compound  symmetry  system  functional  remark  result  measured
orthorhombic CuSn<sub>4</sub>  Ccce  -  vdW-DF3-opt1  -  N(E) within ~0.2 eV of E<sub>F</sub> 0.436 states/eV per atom  -
zinc-blende mercuric telluride  -  ε_[111] = +2%, uniaxial  HSE06  -  energy relative to the unstrained structure 1.919 meV atom⁻¹; σ (uniaxial, tension positive) 1.129 GPa  -
tetragonal Mo<sub>2</sub>RhNi  P4/mmm  -  r²SCAN  -  density ρ 10.69 g cm⁻³; nearest-neighbor distance averaged over all atoms 2.660 Å; length of lattice vector a 3.761 Å; c-axis length 3.882 Å; mean bond length between the Rh site and its 12 nearest neighbours 2.688 Å  -
tetragonal Sc<sub>2</sub>ZrAg<sub>3</sub>  P4/mmm  -  LDA  -  N(E) within ~0.2 eV of E<sub>F</sub> 1.012 states/eV per atom  -
rhombohedral Cd<sub>6</sub>ZnSe<sub>7</sub>  R3m  -  PBEsol  -  cell volume per atom 27.3 A^3/atom  -
Al2RuPd  Fm-3m  -  r2SCAN-L  -  N(E) within ~0.2 eV of E<sub>F</sub> 0.357 states/eV per atom  -
orthorhombic molybdenum diarsenide  Cmc2<sub>1</sub>  -  PBEsol  -  N(E) within ~0.2 eV of E<sub>F</sub> 0.199 states/eV per atom; Hill shear modulus 104.9 GPa; Young's modulus E in the Hill approximation 257.8 GPa; energy per atom referenced to the C2/m structure 45.57 meV atom⁻¹; Poisson's ratio ν<sub>H</sub> in the Hill approximation 0.229; polycrystalline longitudinal sound velocity 6.051 km/s  -
monoclinic MgZn<sub>5</sub>CdS<sub>7</sub>  Cm  -  r²SCAN  -  lowest optical phonon frequency at Γ (imaginary shown as negative) 43.31 1/cm  -
monoclinic TiZr<sub>2</sub>S<sub>2</sub>Se<sub>4</sub>  C2/m  under biaxial strain of +1.5% in the (010) plane  r2SCAN+D3(BJ)  -  cell volume per atom 24.0 A^3/atom  -
tetragonal MoPt<sub>2</sub>Cu  P4/mmm  -  HSE06  -  N(E) within ~0.2 eV of E<sub>F</sub> 0.395 states/eV per atom; Fermi velocity averaged over the Fermi surface 6.853 10⁵ m/s  -
IrAgCuGa  F-43m  on the lattice of IrPdCuGa  LDA  -  N(E) within ~0.2 eV of E<sub>F</sub> 0.346 states/eV per atom; Fermi velocity averaged over the Fermi surface 7.708 10⁵ m/s  -
trigonal Cd<sub>5</sub>MgS<sub>4</sub>Te<sub>2</sub>  P3m1  -  r²SCAN  without LO-TO splitting  top zone-centre optical mode 358 1/cm  -
rhombohedral LaYO<sub>2</sub>  R-3m  -  PBEsol  -  length of lattice vector a 3.819 Å; c-axis length 19.32 Å; density ρ 5.304 g cm⁻³; nearest-neighbor distance averaged over all atoms 2.227 Å  -
chalcopyrite ZnSnN2  I-42d  -1% uniaxial strain along [001]  HSE06  -  computed minimum direct band gap 1.185 eV  -
orthorhombic barium disulfide  Immm  under biaxial strain of +2.4% in the (010) plane  PBEsol  without LO-TO splitting  top zone-centre optical mode 477 1/cm  BaS2 (C2/c): highest zone-centre phonon 474 cm⁻¹ (nanostructure, Raman)
monoclinic SrTlClBr<sub>2</sub>  P2<sub>1</sub>/m  -  PBEsol  -  cell volume per atom 33.6 A^3/atom  -
tetragonal Al<sub>4</sub>As<sub>2</sub>PSb  I-4  -  PET-OMAD-S+D3(BJ) (machine-learned potential)  -  formation energy per atom -0.29 eV/atom  -
Rb2CaMgBi2  P-4m2  -  DD-r2SCANH  -  computed energy gap 1.52 eV  -
hexagonal TiAlC<sub>2</sub>  P-6m2  -  HSE06  -  N(E) within ~0.2 eV of E<sub>F</sub> 0.416 states/eV per atom; Fermi velocity averaged over the Fermi surface 4.311 10⁵ m/s  -
rhombohedral Se<sub>4</sub>O<sub>9</sub>  R-3  under biaxial strain of -1% in the (0001) plane  MACE-MPA-0+D3(BJ) (machine-learned potential)  -  lowest optical phonon frequency at Γ (imaginary shown as negative) 66.02 1/cm  -
rhombohedral Li<sub>4</sub>BaAs<sub>2</sub>  R-3m  -  SevenNet-0+D3(BJ) (machine-learned potential)  -  compression modulus 39 GPa  -
Ti3ZnCo2  P4/mmm  -  LDA  doubtful: it includes the strain energy of another functional's geometry  formation energy per atom -0.35 eV/atom  -
TeSe3O  P1  -2% biaxial strain in the (010) plane  PBEsol  -  cell volume per atom 23.4 A^3/atom  -
orthorhombic Ta<sub>3</sub>W<sub>6</sub>NbCo<sub>2</sub>  Immm  -  PET-OMat-S (machine-learned potential)  -  compression modulus 227 GPa  -
orthorhombic Ta<sub>4</sub>RhCu  Cmmm  -  r²SCAN  -  density ρ 14.96 g cm⁻³; nearest-neighbor distance averaged over all atoms 2.747 Å; length of lattice vector a 4.581 Å; lattice constant b 9.291 Å; c-axis length 4.644 Å; mean bond length between the Ta site and its 14 nearest neighbours 2.965 Å  -
tetragonal BaRu<sub>2</sub>P<sub>2</sub>  I4/mmm  -  PBEsol  -  cell volume per atom 19.2 A^3/atom  -
rhombohedral ScIn<sub>2</sub>AlN<sub>4</sub>  R-3m  pressure: 4 GPa  r²SCAN  -  lowest optical phonon frequency at Γ (imaginary shown as negative) 99.33 1/cm; orientation-averaged phonon thermal conductivity at room temperature 8.672 W/mK; lattice contribution to the thermal conductivity normal to the c axis at room temperature 9.298 W/mK; lattice contribution to the c-axis thermal conductivity at room temperature 7.419 W/mK; mean κ<sub>lat</sub> of the monoisotopic crystal at room temperature 8.679 W/mK  -
hexagonal AlZr<sub>6</sub>Sn  P-6m2  -  PBEsol  -  cell volume per atom 21.0 A^3/atom  -
tetragonal Fr<sub>3</sub>LaF<sub>6</sub>  I4/m  -  PET-MAD-S 1.6+D3(BJ) (machine-learned potential)  -  stiffness matrix element C11 35.14 GPa; stiffness matrix element C12 23.26 GPa; stiffness matrix element C13 14.29 GPa; stiffness matrix element C33 64.56 GPa; stiffness matrix element C44 -67.13 GPa  -
tetragonal GaHCl  I4/mmm  -  DD-r2SCANH  -  computed energy gap 5.13 eV  -
tetragonal Ag<sub>2</sub>InBS<sub>4</sub>  I-4  -  HSE06  -  cell volume per atom 20.3 A^3/atom  -
B2 CoHf  Pm-3m  -  r2SCAN+rVV10  -  N(E) within ~0.4 eV of E<sub>F</sub> 0.432 states/eV per atom; spin polarization near E<sub>F</sub> 64.58 %; maximum spin magnetic moment on a single atom 1.403 Bohr magnetons  -